DFT results

Ga1 N4 Sc3 (C2/m, monoclinic)
functional: PBEsol
remark: doubtful
static dielectric constant: 55.8

BiBr₃ (bismuth bromide) (P3̄1m, trigonal)
functional: PBE+D3
hole mass (harmonic mean over directions): 1.147 m_e

Ge4 Si3 Sn1 (P3m1, trigonal)
functional: PBE
lattice constant a: 4.050 Å
lattice constant c: 13.40 Å
density: 4.305 g/cm³
mean distance to the nearest neighbour: 2.456 Å

S1 Te1 Zn2 (P4̄m2, tetragonal)
functional: AM05
volume: 23.4 Å³/atom

Sr2NiGe2Si (Fddd)
functional: PBE
net magnetic moment: 0.00 μB/atom

CuGaSe₂ (copper gallium diselenide) (Cm, monoclinic)
functional: PET-OMAD-S (machine-learned potential)
energy relative to the I-42d order: 62.49 meV/atom

corundum-type Mg₄Ta₂O₉, +1.2% biaxial strain in the (11-20) plane
functional: r²SCAN
remark: doubtful
hole mass (harmonic mean over directions): 1.275 m_e

Ba3 S2 Sn2 Sr3 (P4̄m2, tetragonal)
functional: revPBE
volume: 40.6 Å³/atom

Cu1 Ga1 Ni4 Se8 (F4̄3m, cubic), +1.5% biaxial strain in the (110) plane
functional: PBEsol
remark: doubtful
strain normal to the (110) plane: -1.553 %

alpha-sodium disulfide (P6̄2m, hexagonal), +2% biaxial strain in the (0001) plane, other dimensions held
functional: LDA
mean electron effective mass: 0.37 m_e

Br1 Cs2 I1 O6 (Cm, monoclinic)
functional: PBEsol
volume: 19.6 Å³/atom

1T-hafnium disulfide (P3̄m1, trigonal)
functional: PBE+D3(BJ)
remark: without LO-TO splitting
highest zone-center phonon frequency: 333 cm-1
experimental value: highest zone-centre phonon = 338 cm⁻¹ (Raman at room temperature)

Ge2 Si1 Sn1 (Pmm2, orthorhombic), at 3 GPa
functional: PET-MAD-S 1.6 (machine-learned potential)
remark: without LO-TO splitting
highest zone-center phonon frequency: 382 cm-1

Li2 Nb1 S6 Ta1 (R3, rhombohedral)
functional: RPBE
calculated band gap: 0.89 eV

Ga1 Li1 Mg6 O8 (P4/mmm, tetragonal), +1% uniaxial strain along [110]
functional: PBE
energy relative to the unstrained cell: 0.701 meV/atom
uniaxial stress, positive in tension: 2.630 GPa

Zn3As2 (Pn-3m), at 6 GPa
functional: PBE
remark: doubtful
density of states within about 0.2 eV of the Fermi level: 0.146 states/eV per atom